DFT results

Formula	Symmetry	Case	Theory	Remark	Result	observed
HfZrNbN2	R3m	-	PBEsol	-	energy of formation -1.51 eV per atom	-
Ru2NiAl	P4/mmm	-	LDA	-	density of states within about 0.2 eV of the Fermi level 0.872 states/eV per atom; mean Fermi velocity 3.673 10⁵ m/s	-
MnCo2Ge	Fm-3m	+1.5% biaxial strain in the (001) plane	MS-PBEl	-	density of states within about 0.2 eV of the Fermi level 0.340 states/eV per atom; mean Fermi velocity 4.802 10⁵ m/s; spin polarisation near the Fermi level 95.87 %; largest spin moment on one atom 3.148 μB; energy relative to the unstrained cell 4.086 meV/atom; mean in-plane stress, positive in tension 3.981 GPa	unstrained MnCo2Ge (Fm-3m): ordered moment = 3.25 μB (for Mn, XMCD)
In3GaAl2As6	Cm	+1.2% biaxial strain in the (001) plane	HSE06	-	computed smallest direct gap 1.111 eV; median energy of the optical transitions 4.671 eV; energy relative to the unstrained cell 2.438 meV/atom; mean in-plane stress, positive in tension 1.373 GPa	-
Cd3SnSeTe3	R3m	-	MACE-MPA-0 (machine-learned potential)	without LO-TO splitting	top optical phonon 128 cm⁻¹	-
Mg3Nb6O11	P-3m1	-0.75% biaxial strain in the (10-10) plane	GW (G0W0 from r²SCAN)	-	computed smallest direct gap 1.674 eV	-
FeRhCu	P4/nmm	-	SCAN+rVV10	doubtful: it includes the strain energy of another functional's geometry	energy of formation 0.02 eV per atom	-
CrRuCo4Al2	R-3m	-	PBEsol	without LO-TO splitting	top optical phonon 351 cm⁻¹	-